DFT results

Ca2Sc3Se6 (C2/m) (fixed Ca2Sc3S6 cell) was studied in HSE06 hybrid DFT, where its calculated bandgap energy equals 0.0 eV.
Ti3NbC2N2 (R3m) (ε_[11-20] = -1.5%, uniaxial) was studied in vdW-DF-cx, where its calculated bandgap energy equals 0.0 eV.
Na2ZnSiTe4 (I-4) was studied in vdW-DF-C09 (remark: doubtful: it relaxed to a cell whose proportions differ from the given one's by over 8%), where its calculated bandgap energy equals 1.4 eV.
ordered In0.75Ga0.25As (I4/mmm) (at 0.5 gigapascals) was studied in DFT-LDA, where its calculated bandgap energy equals 0.0 eV. Experimentally, In0.75Ga0.25As (alloy, F-43m) at ambient pressure has a band gap of 0.57 eV (12 K, band-to-band photoluminescence peak).
Al3Mo2Cu (P4/mmm) (+2% (001) biaxial strain, out-of-plane dimension fixed) was studied in HSE06 hybrid DFT, where its calculated bandgap energy equals 0.0 eV.
Within HSE06 hybrid DFT, Lu4ZrAg5 (P4/mmm) (shear strain of +3.6% between the [001] and [110] directions) is found to have a calculated bandgap energy of 0.0 eV.
CdSnSb2 (Pmn21) was studied in r2SCAN meta-GGA, where its calculated bandgap energy equals 0.0 eV.
delafossite LaCuO2 (R-3m) (+3% (11-20) biaxial strain, out-of-plane dimension fixed) was studied in HSE06 hybrid DFT, where its calculated bandgap energy equals 3.9 eV.
Sc3Hf3MnTeSe (P-6) (ISPIN = 1) was studied in HSE06 hybrid DFT, where its calculated bandgap energy equals 0.0 eV.
bismuth sulfide (Pccn) ((001) in-plane biaxial strain of +0.8%) was studied in r2SCAN meta-GGA, where its calculated bandgap energy equals 2.0 eV. Experimentally, Bi2S3 (Pnma) has an optical gap of 1.26 eV (at room temperature, by diffuse reflectance, on a powder).
Within r2SCAN meta-GGA, In7P3As3Sb (Imm2) is found to have a calculated bandgap energy of 0.2 eV.
Sn3S4Te2 (P3m1) (+1% biaxial strain in the (0001) plane) was studied in HSE06+D3(BJ), where its calculated bandgap energy equals 0.0 eV.
Within HSE06 hybrid DFT, Sc6InBAl4N12 (Cm) is found to have a calculated bandgap energy of 3.1 eV.
Within r2SCAN meta-GGA, CdS (P3m1) is found to have a calculated bandgap energy of 1.5 eV. When CdS (P63mc) is measured, the band gap is 2.53 eV (298 K).
Within HISS, Sc3Au2Cu (P-3m1) is found to have a calculated bandgap energy of 0.0 eV.
ordered CuGa0.5Al0.5Se2 (Aem2) was studied in DFT (PBEsol), where its calculated bandgap energy equals 0.0 eV. Experiment gives CuGa0.5Al0.5Se2 (alloy) a band gap of 2.21 eV (single crystal, 10 K, from A exciton series, wavelength-modulated reflectivity).
Within PBE0, Al2SSe2 (I41md) (ε_[110] = -3.6%, uniaxial) is found to have a calculated bandgap energy of 4.3 eV.
MgSn2As2 (Cmc21) (fixed MgSn2Sb2 cell) was studied in HSE06 hybrid DFT, where its calculated bandgap energy equals 0.0 eV.
Ru2IrO6 (P-3m1) was studied in r2SCAN meta-GGA, where its calculated bandgap energy equals 0.0 eV.
Within DD-RSH-CAM, Ag2GaBiGeO6 (C2) is found to have a calculated bandgap energy of 4.2 eV.
Within evGW@r2SCAN, YInCu2Te4 (P2/m) is found to have a calculated bandgap energy of 0.3 eV.
Within HSE06 hybrid DFT, B-Ta2O5 (C2/c) (+1% biaxial strain in the (001) plane) is found to have a calculated bandgap energy of 4.6 eV. Experiment gives unstrained Ta2O5 (phase not stated) a band gap of 3.9 eV.
Within MGGAC, La4In2O (I4/mmm) is found to have a calculated bandgap energy of 0.0 eV.
Sc2GeTe (P3m1) (P3m1 site ordering, fraction of unlike pairs = 25%) was studied in BEEF-vdW, where its calculated bandgap energy equals 0.0 eV.